DD-RSH-CAM predicts that KTlS (P3m1, No. 156) has a theoretical band gap of 2.8 eV.

hybrid DFT (HSE06) predicts that HgZnSe2 (R3m, No. 160) has a theoretical band gap of 0.7 eV.

hybrid DFT (HSE06) gives Ru5Al (P-62m, No. 189) a theoretical band gap of 0.0 eV.

TASK gives delafossite CuInO2 (R-3m, No. 166) (under uniaxial strain of -0.75% in the [11-20] direction) a theoretical band gap of 1.3 eV.

revPBE0 gives CaIrO3-type MgGeO3 a theoretical band gap of 5.4 eV. Experiment gives MgGeO3 (Pbca) an optical gap of 5.68 eV (polycrystal, 295 K, diffuse reflectance).

hybrid DFT (HSE06) gives Nb2Se5 (C2/m) a theoretical band gap of 0.0 eV.

hybrid DFT (HSE06) predicts that Zr2N2Se (P6_3/mmc, No. 194) (under 4 GPa) has a theoretical band gap of 1.1 eV.

hybrid DFT (HSE06) predicts that Fe3PbGe2 (P-6m2, No. 187) has a theoretical band gap of 0.0 eV.

DFT (r2SCAN) gives RbMgAsBrCl5 (P1, No. 1) a theoretical band gap of 3.7 eV.

hybrid DFT (HSE06) gives Si7C (P-4m2) (at 15 GPa) a theoretical band gap of 0.0 eV.

DFT (PBEsol) predicts that Cd3Pb2STe4 (R3m, No. 160) has a theoretical band gap of 0.5 eV.

RS-DDH predicts that Tl3In2Cl2Br3 (Cm) (-1.2% biaxial strain in the (001) plane) has a theoretical band gap of 3.0 eV.